Calculated properties

Measurements on Cs2SnBr2I4 (alloy, Fm-3m) find an optical gap of 1.4 eV (film, UV-vis-NIR absorption edge). Calculations on the (110) surface of Cs2SnBr2I4 [Imm2] (6.9 Å film) with HSE06@PBE yield a calculated band-gap energy of 1.69 eV. With DFT (PBE), we obtain for a Si-for-Ga substitution (SiGa) (site 2 of 4) in InGa4N5 [R3m, No. 160] (substituted fraction x = 1/12) an a-axis lattice constant of 3.275 Å, a unit-cell edge length c of 40.52 Å, an average distance from the dopant site to its 4 nearest neighbors of 1.811 Å and a volume change per atom of -0.433 %. With DFT-LDA, we obtain for ZrTiSi2 [Pmn2_1, No. 31] a D(E) averaged from about 0.2 eV below to about 0.2 eV above E_F of 0.287 states/eV per atom. With r2SCAN meta-GGA, we obtain for the GdYGe2(010) surface [Amm2, No. 38] (4.3 Å thick) (remark: doubtful) a D(E) averaged from about 0.2 eV below to about 0.2 eV above E_F of 0.451 states/eV per atom and a spin polarization P close to the Fermi level of 9.37 %. Calculations on a (110)-oriented film of PbSnTe2 (≈10-Å-thick layer, film plane {100} in the underlying cubic frame) with DFT (PBEsol) yield a calculated E_g^dir of 0.237 eV. With PBE+D3, we obtain for the beta-germanium nitride(0001) surface [P6_3/m, No. 176] (7.8 Å thick) (remark: doubtful: it includes the strain energy of another functional's geometry) a specific surface energy of 2.11 J m-2. Calculations on the HfPdBi(110) surface [I4mm, No. 107] (7.2 Å thick) with rev-vdW-DF2 yield a D(E) averaged from about 0.2 eV below to about 0.2 eV above E_F of 0.881 states/eV per atom. With DFT-LDA, we obtain for the Ge5Si(100) surface [Imm2, No. 44] (H-terminated 8.0 Å slab) a surface energy referenced to the bulk and molecular H2 of 0.144 J m-2. Calculations on a neutral As self-interstitial (As_i) in In3As2Sb [P3m1, No. 156] (24-atom simulation cell, with respect to the elemental phases) with DFT (PBE) (remark: doubtful: it includes the strain energy of another functional's geometry) yield an E_form of 2.11 eV. Calculations on Si2P2O [Cmc2_1, No. 36] with optB88-vdW+U yield a calculated largest eigenvalue gap in the neighborhood of the Fermi level of 1.529 eV and a calculated ε(lowest unoccupied) − ε(highest occupied) of 1.529 eV. Calculations on a neutral interstitial O atom (O_i) in MgHgSeTe [P3m1, No. 156] (36-atom simulation cell, with respect to the elemental phases) with SevenNet-0 (machine-learned potential) yield an E_form of -1.26 eV. With WC, we obtain for B substituting for C (site 1 of 3) in SnSi4C3Ge2 [Cm] (11.1% B) a D(E) averaged from about 0.4 eV below to about 0.4 eV above E_F of 0.176 states/eV per atom. Calculations on Ba6SnSiO10 [I-42m, No. 121] with DFT (PBEsol) yield a cell volume per atom of 17.1 Å³/atom. Calculations on the Pd2Ni3(100) surface [C2/m, No. 12] (3.7 Å thick) with DFT (PBEsol) yield a D(E) averaged from about 0.2 eV below to about 0.2 eV above E_F of 1.900 states/eV per atom, a spin polarization P close to the Fermi level of -79.22 % and a largest atomic spin magnetic moment of 0.919 μB. With DFT-LDA, we obtain for a (11-20) film of ZrWC2 (about 9 Å thick (on the ordered crystal's own axes), with Nb for the outermost W) a D(E) averaged from about 0.2 eV below to about 0.2 eV above E_F of 0.515 states/eV per atom. Calculations on the (001) surface of Ta3Ge4Si2 [C2] (6.7 Å film) with DFT (PBEsol) yield a mean distance to the closest neighbouring atom of 2.624 Å, a vertical distance between the film's topmost and bottommost nuclei of 4.861 Å and a minimum nearest-neighbour distance of 2.570 Å. With DFT (PBE), we obtain for the (001) surface of Ti2CN [Pmmn] (6.0 Å film) a work function φ of 3.84 eV. Calculations on a Sc-for-Hf substitution (ScHf) in HfRh3 [Pm-3m, No. 221] (substituted fraction x = 1/8) with r2SCAN meta-GGA yield an a-axis lattice constant of 3.912 Å, an average distance from the dopant site to its 12 nearest neighbors of 2.773 Å and a volume change per atom of -0.054 %. With DFT (PBE), we obtain for the K5Cl3Br2(100) surface [C2/m, No. 12] (6.6 Å thick) an ionisation energy of 5.34 eV. Calculations on Fe3Ni [Cmmm, No. 65] with optB86b-vdW yield a magnetic moment of 1.91 μB/atom. Calculations on the ScHfCu2(110) surface [P4/mmm, No. 123] (4.5 Å thick) with DFT (PBE) yield a D(E) averaged from about 0.2 eV below to about 0.2 eV above E_F of 1.289 states/eV per atom. With DFT (PBEsol), we obtain for Ta substituting for Th in ThGa2 [P6/mmm] (1 in 8) (remark: doubtful) a D(E) averaged from about 0.4 eV below to about 0.4 eV above E_F of 0.401 states/eV per atom. Calculations on scheelite-type calcium selenate with HSEsol yield a calculated largest eigenvalue gap in the neighborhood of the Fermi level of 5.698 eV and a calculated ε(lowest unoccupied) − ε(highest occupied) of 5.698 eV. With DFT (PBE), we obtain for the neutral Si vacancy (VSi) in stishovite (silica) (24-atom supercell, O-rich conditions) (remark: doubtful) an E_form of 5.56 eV. Calculations on Cs2K2Ag2SbBi [Pm, No. 6] with DFT-LDA (remark: doubtful) yield a hole effective mass (harmonic mean over directions) of 1.275 mₑ. With WC, we obtain for neutral antisite Si on the Ti sublattice (SiTi) in titanium monosilicide [Cmmm, No. 65] (32-site supercell) a D(E) averaged from about 0.4 eV below to about 0.4 eV above E_F of 0.613 states/eV per atom. With DFT (PBEsol), we obtain for the SrCuFeO3(010) surface [Amm2, No. 38] (3.9 Å thick) a magnetic moment of 0.61 μB/atom. Experiment gives CaAl4O7 (C2/c) a volume of 12.43 Å³/atom (diffraction). With r2SCAN+D4, we obtain for grossite (calcium dialuminate) a cell volume per atom of 12.3 Å³/atom. Calculations on the Ge3C(11-20) surface [P3m1, No. 156] (9.0 Å thick) with DFT (PBEsol) yield a work function φ of 4.44 eV. With DFT (PBEsol), we obtain for a Co-for-Ni substitution (CoNi) (site 1 of 2) in Ni2GeSi [P2_1/m, No. 11] (doped with 12.5% cobalt) a D(E) averaged from about 0.4 eV below to about 0.4 eV above E_F of 0.297 states/eV per atom. With r2SCAN meta-GGA, we obtain for the SrCu2Sb2(100) surface [P4/nmm, No. 129] (6.8 Å thick) a specific surface energy of 0.64 J m-2. Calculations on a Hg-for-Ga substitution (HgGa) (site 5 of 5) in Ga5AlAs6 [P3m1, No. 156] (substituted fraction x = 1/15) with PBE+D3(BJ) yield a substitution energy E_sub of 1.50 eV.